{"formula": "TaPt2S3Se3", "sg": "P3m1", "xc": "rev-vdW-DF2", "theoretical band gap [eV]": 0.0}
{"formula": "CSe2", "sg": "Pnma", "xc": "HSE06+D3", "mean electron mass [m_e]": 1.32}
{"formula": "CsGdS2", "sg": "P6_3/mmc", "xc": "SOGGA", "largest spin moment on one atom [μB]": 6.780}
{"formula": "Cu2Ga2Sn", "sg": "P-3m1", "case": "with the lattice vectors of Rh2Ga2Sn", "xc": "HSE12", "theoretical band gap [eV]": 0.0}
{"formula": "Mn2PtPdNi4", "sg": "Pmm2", "xc": "DFT (LDA)", "net moment [μB/atom]": 1.2}
{"formula": "CrRh6Ru", "sg": "P4/mmm", "xc": "SevenNet-l3i5 (machine-learned potential)", "lowest optical phonon at the zone centre (negative if imaginary) [cm⁻¹]": 98.26}
{"formula": "Re3Si", "sg": "Pm-3n", "xc": "r2SCAN+SOC", "density of states within about 0.2 eV of the Fermi level [states/eV per atom]": 0.856}
{"formula": "wurtzite InP", "case": "applied [0001]–[1-100] shear of +0.75%", "xc": "Vashishta (force field)", "energy relative to the unstrained cell [meV/atom]": 0.139, "shear stress [GPa]": 0.230}
{"formula": "Au4Si3Sb", "sg": "I4/mmm", "xc": "BEEF-vdW", "theoretical band gap [eV]": 0.0}
{"formula": "H2MnO2", "sg": "C2/m", "case": "-2% (001) biaxial strain", "experimental value": "unstrained H2MnO2 (trigonal, P-3m1): ordered moment = 4.9 μB (for Mn, 4.2 K)", "xc": "rev-vdW-DF2", "largest spin moment on one atom [μB]": 4.455, "energy relative to the unstrained cell [meV/atom]": 3.864, "mean in-plane stress, positive in tension [GPa]": -3.239}
{"formula": "wolframite-type InVO4", "case": "+1% (100) biaxial strain", "xc": "HLE17", "hole mass (harmonic mean over directions) [m_e]": 1.397}
{"formula": "D022 NbPd3", "sg": "I4/mmm", "case": "-1.2% (001) biaxial strain", "experimental value": "unstrained NbPd3 (I4/mmm): volume = 15.01 Å³/atom (diffraction)", "xc": "DFT-PBEsol", "volume [Å³/atom]": 15}
{"formula": "C10H10Cl6IN2P", "sg": "C2/m", "xc": "r2SCAN+D3(BJ)", "mean electron mass [m_e]": 1.18}
{"formula": "InSeBr", "sg": "P21/m", "xc": "PET-OMat-S+D3(BJ) (machine-learned potential)", "energy of formation [eV/atom]": -0.8}
{"formula": "hexagonal close-packed Al", "experimental value": "Al (Fm-3m): volume = 16.41 Å³/atom (diffraction)", "xc": "OFR2", "volume [Å³/atom]": 16}
{"formula": "Sr2SnO4", "sg": "Cmce", "xc": "DFT (LDA)", "remark": "doubtful: it includes the strain energy of another functional's geometry", "energy of formation [eV/atom]": -2.7}